Q: What does DFT (r2SCAN) give for La2ZnO4 (Cmce, no. 64)?
A: The magnetic moment per atom is 0.00 μB/atom.

Task: estimate the DFT (PBEsol) result for the (10-1) surface of Ba5SrO6 (C2/m).
Answer: surface energy σ 0.36 J/m^2

Task: estimate the r2SCAN+rVV10 result for Pt6Si5 (P21/m, no. 11).
Answer: V/N 15.2 Å3/atom

Task: estimate the the study of a defect in HSE06 (with r2SCAN's lattice and size correction) result for a Na interstitial defect in scheelite-type yttrium orthovanadate (I41/a, no. 88).
Answer: EC − ED (HSE06) 1.51 eV and HSE06-calculated depth ΔE of the deepest defect level from the closer of Ec and Ev 1.51 eV

Q: What does DFT (r2SCAN) give for hexagonal zinc(II) selenide?
A: The ρ_calc is 5.26 g/cm³, the energy relative to competing phases is -523 meV/atom and the cohesive energy Ec is 2.84 eV per atom.
Experimentally, it has a density of 5.266 g/cm³ (wurtzite). Experimentally, ZnSe (F-43m) has a cohesive energy of 125 kcal/mol.

Q: What does DFT (r2SCAN) give for Ti4Rh3(1 0 7) surface (I4/mmm, no. 139)?
A: The work function Φ is 4.33 eV.

Q: What does DFT (r2SCAN) give for the (11-20) surface of LaMg6Ag4 (P-6m2)?
A: The work function Φ is 3.48 eV.

Q: What does DFT (r2SCAN) give for Ca5Ge3O11 (P-1)?
A: The V/N is 13.7 Å3/atom.
As measured, it has a volume of 13.60 Å³/atom (diffraction).